Q: What does PET-OMAD-S (machine-learned potential) give for cubic CdSe in F-43m, no. 216?
A: The mean atomic volume is 28.1 Å³ per atom.
Experiment gives CdSe (P63mc) a volume of 28.05 Å³/atom (diffraction).

Task: estimate the PBEsol result for Li10N3Br in P-6m2 (+1% biaxial strain in the (0001) plane).
Answer: mean atomic volume 13.0 Å³ per atom

Task: estimate the HSE06 result for hexagonal La2O3.
Answer: mean atomic volume 16.3 Å³ per atom
Experiment gives La2O3 (Ia-3) a volume of 18.62 Å³/atom (diffraction).

Q: What does MACE-MPA-0+D3(BJ) (machine-learned potential) give for BaPbHfZrO6 in Cm?
A: The mean atomic volume is 14.6 Å³ per atom.